{"formula": "CaAuO2", "sg": "C2/m, no. 12", "xc": "PET-OMAD-S (machine-learned potential)", "volume [Å³ per atom]": 13.8}
{"formula": "InGaTe3", "sg": "Cmc2_1, no. 36", "xc": "PET-MAD-S 1.6+D3(BJ) (machine-learned potential)", "volume [Å³ per atom]": 31.8}
{"formula": "Mg2SeTe", "sg": "P3m1, no. 156", "xc": "LAK", "volume [Å³ per atom]": 30.4}
{"formula": "bismuth(III) arsenate", "sg": "I4_1/a, no. 88", "case": "-1% biaxial strain in the (110) plane", "xc": "PBEsol", "volume [Å³ per atom]": 12.5, "experiment": "unstrained BiAsO4 (I41/a): volume 12.58 Å³/atom (diffraction)"}
{"formula": "ZnIn2Se4", "sg": "P-42m", "xc": "r2SCAN", "volume [Å³ per atom]": 27.4, "experiment": "ZnIn2Se4 (I-4): volume 26.60 Å³/atom (diffraction)"}
{"formula": "KNaCdSn", "sg": "F-43m, no. 216", "xc": "r2SCAN", "volume [Å³ per atom]": 27.0}
{"formula": "Ca3SeC3", "sg": "Cmmm, no. 65", "case": "+1% uniaxial strain along [010]", "xc": "PBEsol", "volume [Å³ per atom]": 20.8}
{"formula": "BaRaZrSnO6", "sg": "F-43m", "xc": "HSE06", "volume [Å³ per atom]": 14.6}
{"formula": "LiLuTe2", "sg": "R-3m, no. 166", "xc": "r2SCAN", "volume [Å³ per atom]": 27.9}
{"formula": "BaAu2Sn", "sg": "R-3m, no. 166", "xc": "MS-PBEl", "volume [Å³ per atom]": 27.9}
{"formula": "CBrN", "sg": "Pmmn", "case": "at 6 GPa", "xc": "PET-OMat-S+D3(BJ) (machine-learned potential)", "volume [Å³ per atom]": 16.4}
{"formula": "Ba5In", "sg": "P4/mmm, no. 123", "xc": "PBEsol", "volume [Å³ per atom]": 51.0}
{"formula": "BaZn2As2", "sg": "P4/mmm, no. 123", "xc": "HSE06", "volume [Å³ per atom]": 22.6, "experiment": "BaZn2As2 (Pnma): volume 23.19 Å³/atom (diffraction)"}
{"formula": "Na2Ga2S3Se", "sg": "C2", "xc": "HISS", "volume [Å³ per atom]": 23.5}
{"formula": "ZnCd4S2Se3", "sg": "R3m, no. 160", "case": "-2% biaxial strain in the (0001) plane", "xc": "PBEsol", "volume [Å³ per atom]": 25.0}
{"formula": "Nb5Ta", "sg": "C2/m", "xc": "r2SCAN", "volume [Å³ per atom]": 18.0}